Q: What does r2SCAN give for BaBS3 (No. 1)?
A: The calculated lowest direct bandgap is 2.04 eV.

Task: estimate the HSEsol result for ZnLa2O4 (No. 64).
Answer: calculated lowest direct bandgap 3.16 eV, calculated band gap with SOC 3.16 eV, crystal density 7.10 g/cc and formation energy with respect to competing phases 62 meV/atom

Q: What does HSE06 give for Cu6As4S9 (No. 1)?
A: The calculated lowest direct bandgap is 1.07 eV and the calculated band gap with SOC is 1.03 eV.

Task: estimate the HSE06 result for Zn3Rb2SiAs4 (No. 21).
Answer: calculated lowest direct bandgap 0.91 eV

Q: What does HSE06 give for UTlO3 (No. 221)?
A: The calculated lowest direct bandgap is 3.64 eV and the calculated band gap with SOC is 3.14 eV.

Task: estimate the HSE06 result for Ag2ZnIn2S5 (Cm).
Answer: calculated lowest direct bandgap 1.24 eV

Experiment gives HfSiO4 (amorphous) a band gap of 6.0 eV.
Q: What does PBEsol give for hafnon (HfSiO4)?
A: The calculated lowest direct bandgap is 5.72 eV and the calculated band gap with SOC is 5.37 eV.

Task: estimate the HSE06 result for TlPO4 (Cmcm).
Answer: calculated lowest direct bandgap 2.97 eV and calculated band gap with SOC 2.56 eV

Task: estimate the HSE06 result for Zr3Ba4O10 (No. 139).
Answer: calculated lowest direct bandgap 4.89 eV

Q: What does HSE06 give for Ta2Ni3S8 (Pbam)?
A: The calculated lowest direct bandgap is 1.18 eV.

Task: estimate the HSE06 result for Lu2Se3 (Fddd).
Answer: calculated lowest direct bandgap 2.09 eV

Task: estimate the r²SCANh result for In2AlP3 (Imm2).
Answer: calculated lowest direct bandgap 2.33 eV, calculated band gap with SOC 2.32 eV, crystal density 4.08 g/cc and formation energy with respect to competing phases 7 meV/atom

Experimentally, Na2O (Fm-3m) has a density of 2.36 g/cm³.
Task: estimate the r²SCANh result for Na2O (Fm-3m).
Answer: calculated lowest direct bandgap 3.41 eV, crystal density 2.50 g/cc and formation energy with respect to competing phases -385 meV/atom

Q: What does r2SCAN give for Hg2AgBS4 (No. 31)?
A: The calculated lowest direct bandgap is 0.99 eV.

Experimentally, LiI (P63mc) has an optical gap of 6.12 eV (film, exciton spectrum).
Task: estimate the HSE06 result for LiI (P63mc).
Answer: calculated lowest direct bandgap 5.48 eV

Q: What does HSE06 give for AgCd2AlS4 (Cm)?
A: The calculated lowest direct bandgap is 1.84 eV, the crystal density is 4.31 g/cc and the formation energy with respect to competing phases is 64 meV/atom.